Computed values

Calculations on Ca4 O1 S3 [Pm-3m] with PET-OMAD-S (machine-learned potential) yield an average volume per atom of 20 A^3/atom. With PBEsol, we obtain for delafossite copper gallium oxide [R-3m] (-1% biaxial strain in the (0001) plane) an average volume per atom of 11 A^3/atom. Measurements on unstrained CuGaO2 (R-3m) find a volume of 11.32 Å³/atom (diffraction). With LDA, we obtain for zinc-blende cadmium selenide an average volume per atom of 27 A^3/atom. Experimentally, CdSe (P63mc) has a volume of 28.05 Å³/atom (diffraction). With PBEsol, we obtain for SrMg2N2 (strontium magnesium nitride) [P-3m1] (+1.6% uniaxial strain along [11-20]) a lattice constant a of 3.612 Å, a lattice parameter c of 6.304 Å, a mass density of 3.793 g/cm^3, a nearest-neighbor distance averaged over all atoms of 2.269 Å, a minimum first-shell distance around Mg of 2.159 Å and a d_max from Mg to its first coordination shell of 2.227 Å. When unstrained SrMg2N2 (P-3m1) is measured, a = 3.622, c = 6.359 Å. With LDA, we obtain for lithium nitrate (LiNO3) [R-3c] (+2.4% biaxial strain in the (0001) plane, other dimensions held) a calculated minimum direct band gap of 3.346 eV. Calculations on CdI2-type palladium ditelluride (+0.8% biaxial strain in the (0001) plane) with PBEsol yield a basal-plane ρλ of 11.65 10⁻¹⁶ Ω m², a ρ0 × λ (∥ c) of 14.22 10⁻¹⁶ Ω m², an E(ε) − E(0) of 1.192 meV/atom and a mean in-plane stress (negative in compression) of 1.000 GPa. Calculations on TaRuRhTi intermetallic [P4mm] with r²SCAN yield a N(E) within ~0.2 eV of EF of 0.774 states/eV per atom, a mean magnitude of the group velocity on the Fermi surface of 3.850 10⁵ m/s, a Drude plasma energy ħω_p averaged over directions of 5.233 eV, an ωp (basal plane) of 5.093 eV, an intraband plasma frequency ωp (E ∥ c) of 5.502 eV and a ⟨ρλ⟩ (orientational average) of 8.542 10⁻¹⁶ Ω m². Calculations on CaC2-I [I4/mmm] (+1% uniaxial strain along [110]) with PET-OMAD-S (machine-learned potential) yield an average volume per atom of 16 A^3/atom. In experiments on unstrained CaC2 (P-1), the volume is 16.32 Å³/atom (diffraction). With PBEsol, we obtain for C1 Mo1 Si1 W1 [P3m1] an average volume per atom of 12 A^3/atom. With spline MEAM (force field), we obtain for hexagonal diamond silicon an average volume per atom of 20 A^3/atom. Experimentally, Si (Fd-3m) has a volume of 20.02 Å³/atom (diffraction). With PBEsol, we obtain for B3 N2 P1 [I-4m2] (+2% biaxial strain in the (100) plane, other dimensions held) an E(ε) − E(0) of 13.21 meV/atom and a mean in-plane stress (negative in compression) of 13.43 GPa. Calculations on Zn2STe [P3m1] with PBEsol yield a Voigt–Reuss–Hill shear modulus of 26.91 GPa, an E_Hill of 70.22 GPa, an elastic stiffness coefficient c11 of 97.09 GPa, an elastic stiffness coefficient c12 of 42.92 GPa and an elastic stiffness coefficient c13 of 34.83 GPa. Calculations on silica (SiO2) [Cc] (at 9 GPa) with GW (G0W0@PBE) yield a calculated minimum direct band gap of 9.215 eV. In experiments on SiO2 (P42/mnm) at ambient pressure, the optical gap is 8.75 eV (single crystal, 290 K, optical absorption threshold). Calculations on perovskite potassium magnesium fluoride [Pm-3m] with PBEsol yield a compression modulus of 73 GPa. As measured, it has a bulk modulus of 71.2 GPa (cubic perovskite, high-pressure synchrotron powder x-ray diffraction). Calculations on rock-salt sodium hydride with AM05 yield an electron band mass of 0.47 m₀. Calculations on bcc molybdenum with revPBE yield a N(E) within ~0.2 eV of EF of 0.629 states/eV per atom, a mean magnitude of the group velocity on the Fermi surface of 7.787 10⁵ m/s, a Drude plasma energy ħω_p averaged over directions of 8.427 eV and a ⟨ρλ⟩ (orientational average) of 6.183 10⁻¹⁶ Ω m². Measurements on it find a plasma energy of 5.78 eV (from infrared Drude fit, optical). Measurements on Mo (Im-3m) find a product of resistivity and mean free path of 6.2 10⁻¹⁶ Ω m² (film, 295 K, by Fuchs' model, Fuchs-Sondheimer fit of resistivity against thickness). Calculations on ZnCdTe2 (zinc cadmium telluride) [P-4m2] with LDA yield a Voigt–Reuss–Hill shear modulus of 19.16 GPa, an E_Hill of 50.99 GPa, a maximum phonon frequency at Γ (simulation cell) of 175.6 cm^-1, an excess enthalpy over a mechanical mixture of F-43m CdTe and F-43m ZnTe of 11.08 meV/atom, a polycrystalline Poisson's ratio ν (Hill average) of 0.331 and a longitudinal sound velocity vl (polycrystalline) of 3.553 km s⁻¹. With MACE-MPA-0 (machine-learned potential), we obtain for AlB2-type ZrB2 [P6/mmm] an average volume per atom of 10 A^3/atom. When it is measured, the volume is 10.18 Å³/atom (diffraction). With PET-OMat-S (machine-learned potential), we obtain for omega-titanium (-1.5% biaxial strain in the (0001) plane, other dimensions held) an E(ε) − E(0) of 6.978 meV/atom and a mean in-plane stress (negative in compression) of -4.523 GPa. Calculations on Ca3 N1 Sb1 [Pm-3m] with PBEsol yield an average volume per atom of 22 A^3/atom. When Ca3 N1 Sb1 (Pm-3m) is measured, the volume is 22.87 Å³/atom (diffraction). Calculations on Ni3SnIn2 intermetallic [P-6m2] with optB86b-vdW yield an enthalpy of formation of -0.2 eV/atom. Calculations on TiTaRuAl intermetallic [P4mm] with PBEsol (remark: without LO-TO splitting) yield an ω_max(Γ) of 290 cm^-1. Calculations on anatase-type tin dioxide [I41/amd] with TPSS yield a ΔE relative to the rutile structure of 62.58 meV/atom. Calculations on antifluorite lithium oxide with PBE yield a hole conductivity effective mass (directional harmonic mean) of 1.338 m₀.